Q: What does DFT (r2SCAN) give for rubidium cadmium gallium bromide (RbCdGaBr₆) [P312, trigonal]?
A: The volume is 35.3 Å³/atom.

Task: estimate the r2SCAN+SOC result for zinc cadmium selenide (ZnCdSe₂) [Cm, monoclinic].
Answer: volume 25.7 Å³/atom

Q: What does DFT-PBEsol give for K₃BAsP [Cc, monoclinic]?
A: The volume is 29.1 Å³/atom.

Q: What does DFT (r2SCAN) give for Nb3Cu2 [I4/mmm]?
A: The volume is 15.6 Å³/atom.

Q: What does DFT (r2SCAN) give for the Ti-Pt-Al compound TiPtAl₂ [P4/mmm, tetragonal]?
A: The volume is 15.2 Å³/atom.

Q: What does BEEF-vdW give for the In-Co compound In₄Co [I4/mmm, tetragonal]?
A: The volume is 23.6 Å³/atom.

Task: estimate the WC result for Sr₂CaBN₃ [P4/mmm, tetragonal].
Answer: volume 16.1 Å³/atom

Task: estimate the r2SCAN+SOC result for Sc₃SeS [P2/m, monoclinic].
Answer: volume 20.8 Å³/atom

Task: estimate the DFT (r2SCAN) result for cadmium hafnium oxide (Cd₆HfO₈) [Fm3̄m, cubic].
Answer: volume 13.8 Å³/atom

Q: What does DFT-PBEsol give for zinc selenide (ZnSe)?
A: The volume is 22.4 Å³/atom.
As measured, it has a volume of 22.55 Å³/atom (diffraction).

Task: estimate the optPBE-vdW result for the Sc-Cu-Cd compound ScCu₄Cd [F4̄3m, cubic] ((110) in-plane biaxial strain of +1.2%).
Answer: volume 15.2 Å³/atom

Q: What does r2SCAN+SOC give for the Ta-Cu compound Ta₅Cu [Cmmm, orthorhombic]?
A: The volume is 17.0 Å³/atom.

Q: What does DFT-PBEsol give for Cd₃S₂Te [Imm2, orthorhombic]?
A: The volume is 27.5 Å³/atom.

Task: estimate the rSCAN result for zinc-blende BeSe [F-43m].
Answer: volume 17.1 Å³/atom

Q: What does EAM (force field) give for the W-Mo-Pd compound WMoPd₄ [P4/mmm, tetragonal]?
A: The volume is 15.9 Å³/atom.

Task: estimate the DFT (r2SCAN) result for CsBrF₂ [Pnnm, orthorhombic] (under an applied pressure of 2 GPa).
Answer: volume 23.8 Å³/atom